crystal; symmetry; system; theory; remark; result; experimental value
Cd2SnGeAs4; I-4, #82; point defect V_Cd^{×} (site 2 of 2), 32-atom cell, chemical potentials of the pure elements; r²SCAN; doubtful; formation energy 2.32 eV; -
α-zinc orthovanadate; -; point defect In_Zn (site 1 of 2), on 1 of 6 sublattice sites; HSE06; -; "calculated widest gap near the Fermi level 2.911 eV; calculated gap between filled and empty levels 0.381 eV; net spin moment of the cell 1 μB; largest spin moment on one atom 0.439 μB"; undoped Zn3V2O8 (Cmce): band gap 2.96 eV (powder, UV-vis absorption edge with integrating sphere)
Sc2NiAs; Amm2; -; PBEsol; -; volume 17.2 Å³ per atom; -
YAlSi; I41md, #109; -; PET-MAD-S 1.6 (machine-learned potential); -; formation energy -0.65 eV per atom; -
scheelite-type barium tungstate; -; -; r²SCAN0; -; "calculated widest gap near the Fermi level 7.282 eV; calculated gap between filled and empty levels 7.282 eV"; -
Ta2RuNiSi2; R3m, #160; point defect V_Ta^{×} (next to 1 Ni and 3 Ru), 24-atom simulation cell; DD-RSH-CAM; doubtful; calculated widest gap near the Fermi level 0.532 eV; -
Hf3Cu4Si2; P-62m, #189; -; r²SCAN; -; volume 14.9 Å³ per atom; -
Ti2FePt; P4/mmm; (110) surface, 8.1 Å film; mBEEF; -; calculated band gap 0.00 eV; -
UCuBi2; P4/nmm, #129; (1 0 0)-oriented surface, 6.8 Å slab; HSE06; not the ground state; calculated band gap 0.00 eV; -
Y3Pt2Ni; P21/m, #11; point defect Pt_Ni^{×}, 24-atom cell, chemical potentials of the pure elements; PBEsol; -; formation energy -1.55 eV; -
Nb2Ti3C5; R-3m, #166; point defect V_C^{×} (site 1 of 3), 40-atom simulation cell; HSE06; -; density of states within about 0.4 eV of the Fermi level 0.235 states/eV per atom; -
MnCoSe2; P-4m2, #115; two-dimensional structure, 4-layer stack; LDA; doubtful; magnetic moment 0.25 μB per atom; -
Ti3WAl2C2; P3m1; Zr substituting for Ti (site 2 of 3), 1 in 12; HSE06; -; density of states within about 0.4 eV of the Fermi level 0.274 states/eV per atom; -
SiGeS2; Cm; -; HISS; doubtful: it includes the strain energy of another functional's geometry; energy of mixing from SiS and GeS in the Cmc21 structure 9.121 meV/atom; -
KAuCl2; C2/m; -; PET-OMat-S (machine-learned potential); -; volume 40.0 Å³ per atom; -
CoPt3; Pmmm, #47; (1 1 0)-oriented surface, 6.6 Å slab; HSE06; -; work function 5.30 eV; -
ScHf3Al8; P3m1, #156; point defect V_Hf^{×} (next to 12 Al, 1 Hf and 3 Sc), 36-atom simulation cell; HSE06; -; density of states within about 0.4 eV of the Fermi level 0.293 states/eV per atom; -
InGaAlSb3; Pm, #6; point defect V_In^{×} (site 1 of 2), 48-atom cell, chemical potentials of the pure elements; HSE06; doubtful: it includes the strain energy of another functional's geometry; formation energy 2.51 eV; -
Hf5Ge3; P63/mcm, #193; point defect Al_Ge, on 1 of 12 sublattice sites; r²SCAN; -; "lattice constant a 7.966 Å; lattice constant c 5.541 Å; mean distance from the doped site to its 11 nearest neighbours 2.917 Å; change in volume per atom 0.387 %"; -
Zn3SSe2; Cm; -; HSE06; -; "lattice constant a 14.69 Å; lattice constant b 3.962 Å; lattice constant c 9.448 Å"; -
La3Ti2N6; -; (101) film, about 8 Å thick (on the ordered crystal's own axes); HSE06; doubtful: this k-mesh is coarse for a metal; work function 4.22 eV; -
ScBN2; C2/m; (001) surface, 4.9 Å film; PBEsol; -; density of states within about 0.2 eV of the Fermi level 0.150 states/eV per atom; -
Fe4GaAl5; P4/mmm, #123; (1 1 0)-oriented surface, 6.2 Å slab; HSE12; doubtful; work function 4.24 eV; -
M-type GdTaO4; C2/c; (110) surface, 9.6 Å film; HSEsol; -; ionization energy 6.22 eV; -